Calculated properties

In the lab, PdSb (P63/mmc) shows a volume of 20.10 Å³/atom (diffraction). sudburyite (PdSb) (P63/mmc starting geometry) was studied in DFT-r2SCAN, where its volume equals 20.6 Å³ per atom.
In the lab, NbN (P-6m2) shows a volume of 10.44 Å³/atom (diffraction). Within DFT-PBE, WC-type NbN (space group P-6m2) is found to have a volume of 11.0 Å³ per atom.
Within PET-OMat-S (machine-learned potential), Hg₂ZnTe₃ (space group C2) (under uniaxial strain of +0.5% in the [001] direction) is found to have a volume of 31.8 Å³ per atom.
CoNiGeSi (space group P2₁) (under uniaxial strain of -1.2% in the [100] direction) was studied in PET-OMat-S (machine-learned potential), where its volume equals 11.9 Å³ per atom.
Within DFT-PBEsol, PdNi₃Ge₄ (space group Pm) (under uniaxial strain of -2% in the [100] direction) is found to have a volume of 13.8 Å³ per atom.
Within DFT-PBEsol, HfTaN₂ (space group P6̄m2) is found to have a volume of 10.9 Å³ per atom.
Li₄Sr (space group P6₃/mmc) (under uniaxial strain of +2.4% in the [0001] direction) was studied in DFT-PBE, where its volume equals 27.7 Å³ per atom.
InGaSeTe (space group Fmmm) (under uniaxial strain of +3.6% in the [100] direction) was studied in DFT-PBE, where its volume equals 29.8 Å³ per atom.
Within SevenNet-0 (machine-learned potential), Ga₄Al₂P₃Sb₃ (space group P4̄m2) (under uniaxial strain of -2.4% in the [110] direction) is found to have a volume of 24.6 Å³ per atom.
As measured, NiSi (Pnma) has a volume of 12.09 Å³/atom (diffraction). Within DFT-PBEsol, B20 NiSi (space group P213) is found to have a volume of 11.1 Å³ per atom.
SnSiO₄ (space group P2₁) (under uniaxial strain of +3% in the [010] direction) was studied in DFT-PBE, where its volume equals 17.0 Å³ per atom.
Pb₃HfNb₂O₉ (space group Cmmm) (under biaxial strain of -1% in the (100) plane) was studied in PET-MAD-S 1.6 (machine-learned potential), where its volume equals 13.4 Å³ per atom.
Within PET-OMat-S (machine-learned potential), Ba₃SrSi₈ (space group R32) is found to have a volume of 25.3 Å³ per atom.
Ta₃GeO₈ (space group I4̄2m) was studied in MACE-MPA-0 (machine-learned potential), where its volume equals 11.6 Å³ per atom.
Within MACE-MPA-0 (machine-learned potential), Ag₃YBr₆ (space group Fm3̄m) is found to have a volume of 33.9 Å³ per atom.
Ag₃Bi (space group P6̄m2) was studied in DFT (LDA), where its volume equals 19.6 Å³ per atom.
Within DFT-PBE, Co₂SiGe (space group Pmc2₁) (under uniaxial strain of -0.8% in the [100] direction) is found to have a volume of 12.4 Å³ per atom.
Within MEAM (force field), Mn₂FeCo (space group Pmmm) (under biaxial strain of +1.5% in the (001) plane) (remark: doubtful: it relaxed to a cell whose proportions differ from the given one's by over 8%) is found to have a volume of 12.0 Å³ per atom.
HfWO₅ (space group I4mm) was studied in vdW-DF, where its volume equals 19.9 Å³ per atom.
Within PET-MAD-S 1.6+D3(BJ) (machine-learned potential), Y₄As₂Te₃ (space group P6̄m2) is found to have a volume of 31.8 Å³ per atom.
Within LAK, MoSi2-type Cr₂Al is found to have a volume of 12.7 Å³ per atom.
InGaSSe (space group P6̄m2) (at p = 6 GPa) was studied in PBE+D3(BJ), where its volume equals 22.3 Å³ per atom.
YGa2AlN4 (space group Pm) (-1.6% uniaxial strain along [100]) was studied in PET-OMat-S (machine-learned potential), where its volume equals 12.9 Å³ per atom.
Ca2OsO4 (space group Cmce) was studied in MACE-MPA-0 (machine-learned potential), where its volume equals 12.8 Å³ per atom.